ordered Mg0.25Zn0.75S in P-4m2, tetragonal
functional: PET-MAD-S 1.6 (machine-learned potential)
mean atomic volume: 20 Å^3/atom

In2SbAlP3As in Pm, monoclinic
functional: hybrid DFT (HSE06)
mean atomic volume: 25 Å^3/atom

AgNCS in P21/m, monoclinic
functional: HSE06+D3(BJ)
mean atomic volume: 18 Å^3/atom
expt.: AgNCS (C2/c): volume = 18.00 Å³/atom (293 K, diffraction)

InHg2AgSe4 in I-42m, tetragonal
functional: hybrid DFT (HSE06)
mean atomic volume: 29 Å^3/atom

TeSe3O8 in C2
functional: MS-B86bl
mean atomic volume: 16 Å^3/atom

TiMnRhPb in F-43m
functional: DFT (LDA)
mean atomic volume: 15 Å^3/atom

GaPtTa in F-43m, cubic
functional: DFT (PBEsol)
mean atomic volume: 18 Å^3/atom

AlB2 in P6/mmm, hexagonal
functional: DFT (PBEsol)
mean atomic volume: 8 Å^3/atom

ZnPt2Au in I-4m2, tetragonal, under biaxial strain of -3% in the (001) plane
functional: DFT (r2SCAN)
mean atomic volume: 15 Å^3/atom

Sn2AuCu2 in P3m1, trigonal, P = 3 GPa
functional: hybrid DFT (HSE06)
mean atomic volume: 18 Å^3/atom

YIn2ScN4 in Pm
functional: hybrid DFT (HSE06)
mean atomic volume: 16 Å^3/atom

chalcopyrite CuBS2, -1% [110] uniaxial strain
functional: vdW-DF
mean atomic volume: 15 Å^3/atom

In2CaO4 in Fd-3m, cubic, under biaxial strain of -1.2% in the (001) plane
functional: DFT (r2SCAN)
mean atomic volume: 14 Å^3/atom

SnPt2Rh in P4/mmm, tetragonal, +1.2% [110] uniaxial strain
functional: r²SCAN+SOC
mean atomic volume: 16 Å^3/atom

CuNiCaSi in P-6m2, hexagonal
functional: PET-OMat-S (machine-learned potential)
mean atomic volume: 17 Å^3/atom

ordered Sn0.75Si0.25O2 in P-4m2, tetragonal, P = 2.5 GPa
functional: DFT (r2SCAN)
mean atomic volume: 12 Å^3/atom

PbTe in P63/mmc, hexagonal, under biaxial strain of -2.4% in the (11-20) plane
functional: revTPSS
mean atomic volume: 34 Å^3/atom
expt.: unstrained PbTe (Fm-3m): volume = 33.73 Å³/atom (diffraction)

CdIn2SiP4 in I-42m
functional: DFT (PBEsol)
mean atomic volume: 23 Å^3/atom

ordered In0.5Al0.5P in P-4m2, tetragonal
functional: PET-OMAD-S (machine-learned potential)
mean atomic volume: 23 Å^3/atom

1T-TaSe2, +1% [1-100] uniaxial strain
functional: rev-vdW-DF2
mean atomic volume: 22 Å^3/atom
expt.: unstrained TaSe2 (P63/mmc): volume = 21.67 Å³/atom (diffraction)

AgPdYMg in F-43m, cubic
functional: LAK
mean atomic volume: 21 Å^3/atom

Ni3IrLu2 in R-3m, rhombohedral
functional: PET-OMat-S (machine-learned potential)
mean atomic volume: 15 Å^3/atom

Sc3In2P3N2 in C2/m, monoclinic
functional: r²SCAN+D3(BJ)
mean atomic volume: 17 Å^3/atom

In2CaSe4 in I422, tetragonal
functional: BEEF-vdW
mean atomic volume: 29 Å^3/atom

2H delafossite AlCuO2
functional: WC
mean atomic volume: 10 Å^3/atom
expt.: volume = 9.99 Å³/atom (diffraction)

PtTe in R-3m, rhombohedral, under biaxial strain of +0.8% in the (0001) plane
functional: HSE06+D3(BJ)
mean atomic volume: 21 Å^3/atom
expt.: unstrained PtTe (R-3m): volume = 22.65 Å³/atom (diffraction)

LuNaO2 in P63/mmc, hexagonal, P = 2 GPa
functional: PET-MAD-S 1.6 (machine-learned potential)
mean atomic volume: 13 Å^3/atom

ordered NaMgSb0.5As0.5 in P4/nmm, tetragonal, m/n superlattice, m = 2, n = 2
functional: DFT (r2SCAN)
mean atomic volume: 25 Å^3/atom

AgCuBeGeS4 in I-4, tetragonal
functional: CAM-B3LYP+SOC
mean atomic volume: 19 Å^3/atom

GaInMg2Ba in Fmm2, orthorhombic
functional: DFT (r2SCAN)
mean atomic volume: 28 Å^3/atom

Cs2SCl4IBr in I4mm, tetragonal
functional: PET-MAD-S 1.6 (machine-learned potential)
mean atomic volume: 33 Å^3/atom

BaLiAs in P4/nmm, tetragonal
functional: hybrid DFT (HSE06)
mean atomic volume: 26 Å^3/atom